{"compound": "NaLaSeTe", "space_group": "R3m", "method": "DFT (PBE)", "density [g/cm³]": 4.791, "average nearest-neighbour interatomic distance [angstrom]": 3.122, "a-axis lattice constant [angstrom]": 4.510, "length of lattice vector c [angstrom]": 21.75, "avg. NN distance at the La site (6 neighbors) [angstrom]": 3.130}
{"compound": "PdCo₃", "space_group": "Pm-3m", "method": "MACE-MPA-0 (machine-learned potential)", "isotropic aggregate V_P [km s⁻¹]": 5.780, "polycrystalline transverse sound velocity [km s⁻¹]": 3.234, "Debye temperature from elastic constants [K]": 466.1}
{"compound": "CsPbBr₂I", "space_group": "P4/mmm", "system": "ordered, space group Pmmm", "method": "PET-OMat-S (machine-learned potential)", "volume [Å³/atom]": 46.3}
{"compound": "W₂MoO₉", "space_group": "Cmmm", "system": "-0.8% strain applied along the [001] axis", "method": "DFT (PBE)", "theoretical minimum direct energy gap [eV]": 0.991}
{"compound": "Pb₂ZrSnO₆", "space_group": "P4/mmm", "method": "DFT (PBE)", "volume [Å³/atom]": 14.5}
{"compound": "ordered In₀.₅Ga₁.₅O₃", "space_group": "Cm", "system": "under an applied pressure of 6 GPa", "method": "DFT (PBEsol)", "longest In bond length in the first coordination shell [angstrom]": 2.358, "volume strain ε_V [%]": -9.427}
{"compound": "mercury telluride", "space_group": "Fm-3m", "system": "using the PbTe cell parameters", "method": "MS2", "total DOS at the Fermi energy [states/eV per atom]": 0.791, "Fermi velocity averaged over the Fermi surface [10⁵ m/s]": 5.893}
{"compound": "Hf3ZrO8", "space_group": "P-4m2", "system": "-1.6% biaxial strain in the (100) plane", "method": "PET-MAD-S 1.6 (machine-learned potential)", "volume [Å³/atom]": 10.9}
{"compound": "hexagonal lithium iodide", "system": "+2.4% biaxial strain parallel to (0001)", "method": "TPSS", "theoretical band-gap energy [eV]": 4.56, "experimental value": "LiI (P63mc): optical gap 6.12 eV (film, exciton spectrum)"}
{"compound": "GdGa₂AlO₆", "space_group": "R3", "method": "MACE-MPA-0 (machine-learned potential)", "G_Hill [GPa]": 71.87, "Young's modulus (Voigt–Reuss–Hill average) [GPa]": 187.9, "C11 [GPa]": 309.8, "C12 [GPa]": 145.2, "C13 [GPa]": 87.16, "C33 [GPa]": 235.8}
{"compound": "Cu3In2AlO6", "space_group": "C2/m", "system": "+1.5% uniaxial strain along [001]", "method": "PBEsol+D3", "volume [Å³/atom]": 12.3}
{"compound": "cubic perovskite barium titanate", "system": "under an applied pressure of 1.5 GPa", "method": "DFT (PBEsol)", "CBM effective mass [mₑ]": 0.56, "experimental value": "BaTiO3 (P4mm): electron mass 6.5 m_e (n-type)"}